Computed values

WSeTe, free-standing 2D crystal, two layers, parallel, Se over a hollow by HSE03 (remark: doubtful) -> electron affinity 3.23 eV
tetragonal PbTiO3 [No. 99] by PBE -> E_f -2.33 eV/atom [measured: formation enthalpy = -1194 kJ/mol (298 K, Kubaschewski's thermochemical tables)]
KAlF4 [I-4m2] by PET-MAD-S 1.6 (machine-learned potential) -> V/N 15.3 Å^3/atom [measured: KAlF4 (P4/mbm): volume = 13.04 Å³/atom (diffraction)]
ordered AlTe0.5Se0.5, free-standing 2D crystal, two layers, parallel, Se over Al by PBE+D3(BJ) (remark: doubtful) -> electron affinity 3.74 eV
ZrTiWN3 [No. 156] by PBEsol -> V/N 10.3 Å^3/atom
CdI2-type HfS2 by r2SCAN+rVV10 -> computed bandgap 1.36 eV [measured: band gap = 1.9 eV]
Ni7Si4 [No. 187] by MACE-MPA-0 (machine-learned potential) -> V/N 11.6 Å^3/atom
Mg3As2 [No. 224] by PBE -> electron effective mass 0.09 mₑ
CdSc2Se4, free-standing 2D crystal, two layers, turned 180°, Se over Sc by r2SCAN+rVV10 (remark: doubtful) -> electron affinity 4.10 eV
ordered Al0.5Ga0.5N [No. 156], 1 + 1 superlattice by GW (G0W0@PBE) -> computed bandgap 4.29 eV
Zn4SSeTe2 [No. 99] by PBE -> D(E) averaged from about 0.4 eV below to about 0.4 eV above EF 0.205 states/eV per atom
ZnCdC2O6 [No. 155], 2 + 2 superlattice by PBE+D3(BJ) (remark: doubtful: it includes the strain energy of another functional's geometry) -> E_f -1.39 eV/atom
TcNi [No. 123], 3 + 3 superlattice by PBE -> ρ 10.24 g/cm³, mean nearest-neighbor separation 2.549 angstrom, unit-cell parameter a 2.663 angstrom, c 10.74 angstrom, mean interatomic distance between technetium and its 12 nearest neighbouring atoms 2.675 angstrom, mean interatomic distance between nickel and its 12 nearest neighbouring atoms 2.567 angstrom
PtTe, sheet by r2SCAN -> D(E) averaged from about 0.2 eV below to about 0.2 eV above EF 0.574 states/eV per atom
MnNi3Zn4 [No. 123] by PBE (remark: doubtful: it includes the strain energy of another functional's geometry) -> E_f -0.15 eV/atom
Al3Ga3P2As2Sb2 [No. 6], 1 + 1 superlattice by PBEsol -> E_f -0.29 eV/atom
NbSSe, free-standing 2D crystal, two layers, parallel, Se over a hollow by r2SCAN (remark: doubtful) -> vacuum work function 5.99 eV
Bi2S3, free-standing 2D crystal, two layers, parallel, S over a deeper S by r2SCAN+D3(BJ) -> valence band maximum below the vacuum level 6.36 eV
Sb2Se3, free-standing 2D crystal by PBE+D3(BJ) -> valence band maximum below the vacuum level 5.39 eV
MoS2, sheet, two layers, turned 180°, S over S by HSE06 -> valence band maximum below the vacuum level 6.14 eV
AlGaPAs [Pmm2], 3 + 3 superlattice by GLLB-SC -> electron effective mass 0.32 mₑ
ordered Si0.5Ge0.5O2 [No. 216], 1 + 1 superlattice by PBEsol -> computed bandgap 4.27 eV
ZrSnS2Se2 [No. 156] by HSE06@PBE -> computed bandgap 1.34 eV
ZrWSSe3 [P-3m1], 2 + 2 superlattice by r2SCAN -> D(E) averaged from about 0.4 eV below to about 0.4 eV above EF 0.204 states/eV per atom